{"formula": "α-quartz SiO₂", "sg": "No. 154", "case": "external pressure of 4 GPa", "xc": "DFT-r2SCAN", "remark": "without LO-TO splitting", "top optical phonon [cm⁻¹]": 1155, "measured": "SiO2 (P3221) at ambient pressure: highest zone-centre phonon 1157 cm⁻¹ (1.5 K, infrared reflectivity fit)"}
{"formula": "CaMgO₂", "sg": "No. 129", "xc": "PBEsol+D3(BJ)", "volume [Å³ per atom]": 12}